First-principles data

Ba4Au3Ge20 [Pm-3n] / BEEF-vdW / volume per atom: 25.0 A^3/atom [experimental value: volume 23.32 Å³/atom (diffraction)]
La3Si2 [P4/mbm] / BLYP / volume per atom: 29.6 A^3/atom
monazite cerous phosphate / revPBE+D3 / volume per atom: 12.6 A^3/atom [experimental value: volume 12.45 Å³/atom (diffraction)]
V5Ge3 [I4/mcm] / vdW-DF2 / volume per atom: 14.8 A^3/atom [experimental value: V5Ge3 (P63/mcm): volume 14.23 Å³/atom (diffraction)]